First-principles data

According to r2SCAN+U, VZrF6 (Fm-3m) has a shear modulus of 35 GPa and a Young's modulus of 92 GPa.
According to r²SCAN, the (211) GaHf2 surface (I4/mcm) has a surface energy of 1.9 J/m².
At the r²SCAN level, InNiMgLi (F-43m) shows a volume of 16 Å³ per atom.
At the r²SCAN level, Ti2Fe4O9 (P1) shows a bulk modulus of 198 GPa.
According to the RPA on formation and cohesion (on r2SCAN's orbitals), Al4SiC4 (P6_3mc) has a formation energy by the RPA of -0.26 eV per atom and a cohesive energy by the RPA of 5.34 eV per atom.
According to r2SCAN+U, Fe7Li4O12 (P2_1) has a shear modulus of 81 GPa and a Young's modulus of 204 GPa.
According to AFQMC on cohesion (with the RPA's size correction), alpha-zinc chloride has a cohesive energy by AFQMC of 2.782 eV per atom and a share of the cohesive energy that comes from correlation of 28 %. In experiments on ZnCl2 (phase not stated), the cohesive energy is 789.14 kJ/mol (enthalpy of atomisation at 298.15 K).
At the r2SCAN+U level, FeTiSbO6 (P42nm) shows a bulk modulus of 215 GPa.
At the HSE06 level, Mg2BaF6 (P4/mmm) shows a calculated band gap of 9.4 eV.
At the r2SCAN+rVV10 level, NbCuF6 (R-3) shows a bulk modulus of 29 GPa.
According to G₀W₀@r2SCAN (with r2SCAN's spin-orbit coupling added), SnZr3O8 (P-43m) has a calculated least direct gap by G0W0 with spin-orbit coupling of 6.12 eV and a calculated excess of the least direct gap over the band gap by G0W0 with spin-orbit coupling of 0.05 eV.
At the HSE06 level, ordered inverse spinel magnesium orthotitanate shows a calculated band gap of 5.2 eV.
At the r2SCAN+rVV10 level, NiCo8 (I4/mmm) shows a shear modulus of 106 GPa and a Young's modulus of 273 GPa.
At the HSE06 level, CsAg2Cl3 (Immm) shows a calculated band gap of 3.0 eV.
According to r2SCAN+U, the (001) β-nickel oxalate surface has a surface energy of 0.4 J/m².
According to HSE06, CaSr2F6 (I4/mmm) has a calculated band gap of 9.1 eV.
According to r²SCAN, Sn3Zr5Si (P6_3/mcm) has an energy of formation of -0.8 eV per atom.
At the r²SCAN level, ThCr2Si2-type Co2ScSi2 shows a volume of 13 Å³ per atom.
According to r2SCAN+DMFT at 600 K, paramagnetic, MoZrN2 (Pnma) (double counting: following, bands: r2scan, kelvin: 600) has a paramagnet's gap by DMFT of 0.0 eV, a mass enhancement by DMFT of 1.06, an electronic heat capacity coefficient γ by DMFT, per formula unit of 2.6 mJ/(mol K²), a paramagnet's largest lasting local moment along one axis by DMFT of 0.08 μB and a largest instantaneous local moment along one axis by DMFT of 1.674 μB.
At the r²SCAN level, the (110) Mo3W surface (Fm-3m) shows a surface energy of 3.1 J/m².
According to r2SCAN+rVV10, InOOH-type scandium oxyhydroxide has a density of 3.45 g/cm³, an energy above competing phases of 8 meV/atom and a cohesive energy of 5.92 eV/atom. Experiment gives ScO(OH) (orthorhombic, Cmcm) a density of 3020 kg/m³.
At the r²SCAN level, Fe13Ge3 (Pm-3m) shows a volume of 12 Å³ per atom.
At the r²SCAN level, AlAsO4 (I-4) shows an energy of formation of -2.2 eV per atom. Measurements on AlAsO4 (P3121) find a formation enthalpy of -1431.1 kJ/mol (298.15 K).
At the r²SCAN level, rock-salt calcium sulfide (Fm-3m) shows a density of 2.59 g/cm³ and a cohesive energy of 4.98 eV/atom. In the lab, it shows a density of 2.59 g/cm³ (oldhamite, calculated from X-ray cell) and a cohesive energy of 4.85 eV per atom (rock-salt).
At the r²SCAN level, Al2MnSi (P4_2/mnm) shows an energy of formation of -0.2 eV per atom.
According to r²SCAN, CoTaB2 (Pnma) has a net moment of 0.0 μB per atom.
According to diffusion Monte Carlo on cohesion (with LDA's fixed nodes), forsterite (magnesium orthosilicate) has a cohesive energy by diffusion Monte Carlo of 5.82 eV per atom.
According to r²SCAN, AlFe14Ge (Cmmm) has an energy of formation of -0.1 eV per atom.
At the HSE06, with r2SCAN's spin-orbit correction level, orthorhombic lithium thioindate shows a calculated band gap in the cell of 3.30 eV. As measured, it has a band gap of 3.57 eV (orthorhombic wurtzite-type (beta-NaFeO2 type), single crystal, 300 K, optical absorption edge).
At the r²SCAN level, FeDy2Si2 (C2/m) (remark: 4f moments left out) shows a largest atomic moment of 2.38 μB, a magnetisation of 0.00 T, a size of the spin polarisation at Fermi level of 0.00 % and a lead of parallel spins over the best other order of -77 meV per magnetic atom.
According to r2SCANh, magnesium metaborate (MgB2O4) (C2/c) has a calculated least direct gap of 8.94 eV, a density of 3.36 g/cm³ and an energy above competing phases of 31 meV/atom.
According to r2SCAN+rVV10, the (110) Sc2CaTe4 surface (P2/m) has a surface energy of 0.6 J/m².